Simulation summary

1. monoclinic Hf2ZrSSe5 in Cm, two-dimensional (2D) nanosheet, 2-layer stack: r2SCAN+D3(BJ) ionization energy 5.96 eV
2. zinc-blende GaP in F-43m, (110) surface, 5.8 Å film: MS2 ionization energy 5.63 eV; vs measured: ionisation energy 5.95 eV ((110) face)